DFT results

When vacancy-ordered double perovskite cesium chloroplatinate (Fm$\bar{3}$m) (uniaxially strained by +1.6% along [110]) is calculated with HSE06, the computed E$_g$^dir is 3.453 eV. Experiment gives unstrained Cs2PtCl6 (Fm-3m) an optical gap of 2.16 eV (powder). When Hg$_3$S$_4$Zn (Amm2) is calculated with r²SCAN, the computed E$_g$^dir is 0.259 eV. We ran HSE06 on Mg$_2$Pb$_4$Se$_5$Te (P$\bar{3}$m1) (+1.2% biaxial strain parallel to (11$\bar{2}$0)) and found that its computed E$_g$^dir is 0.959 eV, its orientationally averaged effective hole mass (harmonic average) is 0.174 m_0, its E$_{strain}$ is 2.235 meV per atom and its average in-plane normal stress (+ tensile, − compressive) is 1.070 GPa. When Ba$_4$Ge$_3$O$_{12}$Sn (P1) (+2% biaxial strain parallel to (001)) is calculated with HSE06, the computed E$_g$^dir is 4.779 eV and the average in-plane normal stress (+ tensile, − compressive) is 1.762 GPa.